Computed values

| formula | space group | system | experiment | method | remark | result |
|---|---|---|---|---|---|---|
| GaTe | - | 2D form, +6% in-plane uniaxial strain perpendicular to the shortest lattice vector, other dimensions fixed | - | HSE06@PBE | - | theoretical smallest direct gap 1.669 eV |
| NbNi<sub>9</sub>Ga<sub>2</sub> | #123 | -1% biaxial strain parallel to (001) | - | GGA-PBEsol | - | strain normal to the (001) plane 1.245 % |
| In<sub>2</sub>AlAs<sub>2</sub>Sb | #44 | [010]–[001] shear strain: +0.75% | - | GGA-PBE | - | mean distance to the nearest neighbour 2.630 Å; shortest distance from Al to its first shell of neighbours 2.548 Å; longest distance from Al to its first shell of neighbours 2.678 Å |
| Sn<sub>2</sub>GeMgO<sub>4</sub> | - | 2D form, uniaxial strain of +1.6% parallel to the shortest primitive vector | - | GGA-PBEsol | - | theoretical smallest direct gap 2.492 eV |
| Co11Pd3 | P3m1 | -2.4% biaxial strain in the (0001) plane | - | GGA-PBEsol | - | density of states within about 0.4 eV of the Fermi level 0.880 states/eV per atom; spin polarisation near the Fermi level -59.05 %; largest spin moment on one atom 1.815 μB; mean in-plane stress, positive in tension -13.05 GPa |
| NaMgSb | P4/nmm | - | volume 27.57 Å³/atom (diffraction) | PBEsol+D3(BJ)-ATM | - | volume 25.5 Å³ per atom |
| ErNbMo<sub>4</sub> | #216 | under uniaxial strain of -2% in the [110] direction | - | GGA-PBEsol | - | net moment 0.44 μB per atom |
| CSi<sub>7</sub> | #6 | - | - | GGA-PBEsol | - | volume 17.2 Å³ per atom |
| Li2TiF6 | P42/mnm | - | - | GGA-PBE | - | bulk modulus 48 GPa |
| LaAgO<sub>2</sub> | #166 | - | - | MS2 | doubtful | hole mass (harmonic mean over directions) 2.136 m_e |
| InScZnO<sub>4</sub> | #160 | +2% biaxial strain parallel to (0001) | - | DFT-LDA | - | theoretical smallest direct gap 1.837 eV |
| Sn6PAs3 | R-3m | - | - | r2SCAN+D3(BJ) | - | energy of formation 0.29 eV per atom |
| GeSiP2 | P3m1 | at 2 GPa | - | GLLB-SC | - | hole mass (harmonic mean over directions) 0.411 m_e |
| hcp Ag | - | - | Ag (phase not stated): band gap 0 eV (a metal, no gap) | PBEsol+D3(BJ) | - | theoretical band gap 0.00 eV |
| Sn2ZrGeS4Se4 | C2 | - | - | SCAN | - | energy of formation -0.58 eV per atom |
| SiGe | #166 | -0.75% biaxial strain parallel to (0001) | - | GGA-PBEsol | doubtful: the gap is so narrow that the bands may be inverted | mean electron mass 0.26 electron masses |
| La<sub>2</sub>FeCoSi<sub>2</sub> | #115 | (001)-plane biaxial strain: -2.25%, cell clamped out of plane | - | GGA-PBEsol | - | theoretical band gap 0.00 eV |
| MgSc<sub>2</sub>N<sub>2</sub>F<sub>2</sub> | #216 | - | - | SevenNet-0 (machine-learned potential) | - | longitudinal speed of sound in a polycrystal 6.613 km/s; transverse speed of sound in a polycrystal 3.100 km/s; elastic Debye temperature 434.2 K |
| Mg2CdZn5O8 | Cm | -0.5% biaxial strain in the (001) plane | - | DFT-LDA | - | volume 11.9 Å³ per atom |
| TiSnS4 | - | sheet | - | r²SCAN | - | electron affinity 6.40 eV |
| ZrNiSi<sub>2</sub> | #31 | -0.75% biaxial strain parallel to (100) | - | SevenNet-0 (machine-learned potential) | - | energy relative to the unstrained cell 0.812 meV/atom; mean in-plane stress, positive in tension -1.253 GPa |
| Ag<sub>2</sub>NiSn | #6 | (001)-plane biaxial strain: +2.25%, cell clamped out of plane | - | r²SCAN | - | density of states within about 0.2 eV of the Fermi level 0.428 states/eV per atom; energy relative to the unstrained cell 11.03 meV/atom; mean in-plane stress, positive in tension 4.318 GPa |
| BaCl2 | P-62m | - | BaCl2 (Fm-3m): volume 32.95 Å³/atom (diffraction) | r²SCAN | - | volume 29.4 Å³ per atom |
| B2 MnRh | - | -2% biaxial strain parallel to (001) | - | GGA-PBEsol | - | net moment 2.01 μB per atom |
| NiAg<sub>7</sub> | #65 | - | - | DFT-LDA | - | energy of formation 0.10 eV per atom |
| Sc<sub>2</sub>GaAl<sub>3</sub>N<sub>6</sub> | #8 | under uniaxial strain of +1% in the [001] direction | - | DFT-LDA | - | mean electron mass 0.30 electron masses |
| Sr<sub>2</sub>TiSnO<sub>6</sub> | #87 | under uniaxial strain of +1% in the [110] direction | - | GGA-PBE | - | volume 13.0 Å³ per atom |
| Ti5Al2C3 | R-3m | - | - | GGA-PBE | doubtful: it includes the strain energy of another functional's geometry | energy of formation -0.79 eV per atom |
| Ag<sub>3</sub>Ga<sub>3</sub>Sn<sub>2</sub> | #25 | at 0.5 GPa | - | GGA-PBE | - | volume 20.7 Å³ per atom |
| CoFe3B4 | Pm | -2.4% biaxial strain in the (010) plane | - | MACE-MPA-0 (machine-learned potential) | - | energy relative to the unstrained cell 9.737 meV/atom; mean in-plane stress, positive in tension -8.883 GPa |
| LaYAl<sub>2</sub>O<sub>6</sub> | #164 | - | - | HSE | - | theoretical smallest direct gap 5.427 eV |
| Mg<sub>2</sub>SnGeO<sub>6</sub> | #146 | - | - | GGA-PBE | - | density 5.217 g/cm³; mean distance to the nearest neighbour 1.976 Å; lattice constant a 5.180 Å; lattice constant c 13.80 Å; mean distance from the Mg site to its 3 nearest neighbours 2.047 Å |